First-principles data

compound	space group	theory	remark	bulk modulus [GPa]	experiment
PdPt5Sn8	P2/m	MACE-MPA-0 (machine-learned potential)	-	98	-
Hf5TaW2C8	P2/m	MACE-MPA-0 (machine-learned potential)	-	331	-
In3AlO6	P-6m2	DFT (PBEsol)	-	174	-
AlZnCoRh	F$\bar{4}$3m	DFT (PBEsol)	-	198	-
Sr3Zn2Sn4	C2/m	DFT (PBEsol)	-	44	-
ordered CuFeCoSn$_{0.5}$Ge$_{1.5}$	Pmm2	PET-OMat-S (machine-learned potential)	-	132	-
ordered In$_{0.8}$Al$_{0.2}$P$_{0.8}$As$_{0.2}$	I$\bar{4}$m2	r2SCAN meta-GGA	-	70	-
Ni$_6$RhW	I4/mmm	SevenNet-l3i5 (machine-learned potential)	-	239	-
ordered Hf$_{0.5}$Zr$_{0.5}$TiPd	I4/mmm	PET-OMat-S (machine-learned potential)	-	129	-
ordered SnSi$_{0.5}$Ge$_{2.5}$C	Cm	PET-OMAD-S (machine-learned potential)	-	85	-
Ni$_4$PtLa	Cmmm	r2SCAN meta-GGA	-	157	-
In3AlP2Sb2	Cmm2	MACE-MPA-0 (machine-learned potential)	-	55	-
Ni$_2$Co$_{20}$FeMn	Amm2	PET-OMat-S (machine-learned potential)	-	108	-
PtPd$_2$Co$_2$Fe	Cm	EAM (force field)	-	198	-
FeMgRb$_2$H$_6$	P$\bar{3}$m1	SG4	-	21	-
Ni$_7$PdFe$_4$	Cmmm	PET-OMat-S (machine-learned potential)	-	164	-
MgCaS$_2$O$_8$	P$\bar{3}$m1	MACE-MPA-0+D3(BJ) (machine-learned potential)	-	73	-
VSn2O6	C2/m	HISS	-	172	-
Ga$_2$Co$_4$Mn$_2$C	I4/mmm	r2SCAN meta-GGA	doubtful: it relaxed to a cell whose proportions differ from the given one's by over 8%	199	-
BaYCuSe3	P21/m	DFT (PBEsol)	-	49	-
InZn$_2$Sc$_3$	P4/mmm	PET-OMat-S (machine-learned potential)	-	71	-
ordered LuSe$_{0.75}$S$_{0.25}$	Pm$\bar{3}$m	SOGGA	-	100	-
ZrFe$_2$SrO$_6$	Pmn2$_1$	CHGNet 0.3.0 (machine-learned potential)	not the ground state	130	-
gallium(II) selenide	Fm$\bar{3}$m	r2SCAN meta-GGA	-	66	GaSe (P-6m2): bulk modulus = 35.5 GPa (synchrotron X-ray diffraction in a diamond anvil cell)